We ran DFT-PBEsol on LiGaSi (F-43m) and found that its density is 3.492 g/cm³, its mean distance to the nearest neighbour is 2.529 Å, its lattice constant a is 5.841 Å and its mean distance from the Ga site to its 4 nearest neighbours is 2.529 Å. Experiment gives it a = 6.091 Å (diffraction).
When PdS (palladium monosulfide) (P42/mmc, #131) is calculated with DFT-PBEsol, the formation energy is -0.40 eV per atom. Experimentally, PdS (P42/m) has a formation enthalpy of -75 kJ/mol.
When ZrSiC2 (R3m, #160) is calculated with rev-vdW-DF2, the hole mass (harmonic mean over directions) is 0.750 m_e.
When zinc-blende AlP (F-43m) is calculated with DFT-PBEsol, the hole mass (harmonic mean over directions) is 0.344 m_e.
We ran PBE+D3(BJ) on β-CdH2O2 and found that its hole mass (harmonic mean over directions) is 1.167 m_e, its shear modulus (Hill average) is 23.11 GPa, its Young's modulus (Hill average) is 59.66 GPa, its elastic constant C11 is 108.3 GPa and its elastic constant C12 is 52.89 GPa.
We ran DFT-r2SCAN on Al4P3N (R3m) and found that its calculated band gap is 0.89 eV.
When Ag2Mg2SbAs (P-4m2, #115) is calculated with PET-OMAD-S (machine-learned potential), the volume is 21.2 Å³ per atom.
We ran DFT-PBEsol on the scandium aluminum nitride Sc2AlN3 (P-3m1, #164) ((10-10)-plane biaxial strain: +3%) and found that its volume is 10.7 Å³ per atom.